Simulation summary

Cd8Zn2S2Te5Se3 [C2] | r2SCAN meta-GGA | cell volume per atom 29.8 Å³/atom
Ag6InAu [P4/mmm] | PET-OMat-S (machine-learned potential) | cell volume per atom 18.4 Å³/atom
IrPtSi [P4/nmm] | SOGGA11 | cell volume per atom 15.1 Å³/atom
Sr6SnGeO2 [Imm2] | DFT-LDA | cell volume per atom 24.8 Å³/atom
Sr2Ca6SiGe3 [Pm] | N12 | cell volume per atom 27.9 Å³/atom
Pd2AuCu2 [C2/m] | EAM (force field) | cell volume per atom 14.2 Å³/atom
V2CoNi2Si4 [I4mm] | MACE-MPA-0 (machine-learned potential) | cell volume per atom 13.7 Å³/atom
Fe2RuB3 [R32] | DFT (PBEsol) | cell volume per atom 8.7 Å³/atom
Nb2MoWSe8 [Pm] | rev-vdW-DF2 | cell volume per atom 21.0 Å³/atom
Pt2Ge [Pnma] | PET-OMat-S (machine-learned potential) | cell volume per atom 16.0 Å³/atom
NaLi7O8 [Imm2] | r2SCAN meta-GGA | cell volume per atom 10.1 Å³/atom
Mg2Cu2HfSiO8 [C2/m] | MACE-MPA-0 (machine-learned potential) | cell volume per atom 10.8 Å³/atom
Li2SOH2 [Pmn21] | AM05 (remark: doubtful: it relaxed to a cell whose proportions differ from the given one's by over 8%) | cell volume per atom 11.0 Å³/atom
NaTl2AlF6 [Fm-3m] | HSE06 hybrid DFT | cell volume per atom 14.9 Å³/atom
BaPb2SrO4 [Cmmm] | HSE06 hybrid DFT | cell volume per atom 18.3 Å³/atom
VMo2B2 [P4/mbm] | r2SCAN meta-GGA | cell volume per atom 10.8 Å³/atom
Mg4TiPt5 [P4/mmm] | DFT (PBEsol) | cell volume per atom 15.3 Å³/atom
CaZn2AlSn [F222] | DFT-LDA | cell volume per atom 19.7 Å³/atom
LaY2Ga3N6 [C2] | HSE06 hybrid DFT | cell volume per atom 14.1 Å³/atom
Fe3Ni5 [Cmmm] | PET-OMat-S (machine-learned potential) | cell volume per atom 11.1 Å³/atom
LaRu2Sb2 [I4/mmm] | DFT (PBEsol) | cell volume per atom 21.4 Å³/atom
SrHgPb [P63mc] | r2SCAN meta-GGA | cell volume per atom 30.5 Å³/atom
Au2Ag7 [P-62m] | PET-OMat-S (machine-learned potential) | cell volume per atom 18.0 Å³/atom
YScAgCu [F-43m] | SevenNet-l3i5 (machine-learned potential) | cell volume per atom 20.9 Å³/atom
Sr4Hf2Ti2O11 [Pm] | SevenNet-0 (machine-learned potential) | cell volume per atom 13.8 Å³/atom
TaAgS2 [P63/mmc] | SevenNet-l3i5 (machine-learned potential) | cell volume per atom 19.5 Å³/atom
MnFeAs [F-43m] | r2SCAN meta-GGA (remark: doubtful) | cell volume per atom 14.5 Å³/atom; vs measured: MnFeAs (P4/nmm): volume = 14.00 Å³/atom (diffraction)
Zr4AsSe5 [C2/m] | r2SCAN meta-GGA | cell volume per atom 23.8 Å³/atom
K4Ag2SbBi [Amm2] | SevenNet-l3i5 (machine-learned potential) | cell volume per atom 36.2 Å³/atom
ZnIn2Se2S2 [Cmm2] | HSE06 hybrid DFT | cell volume per atom 25.9 Å³/atom
TiPd2 [I4/mmm] | BEEF-vdW | cell volume per atom 15.8 Å³/atom
BiSbOS2 [Cm] | r2SCAN meta-GGA | cell volume per atom 23.3 Å³/atom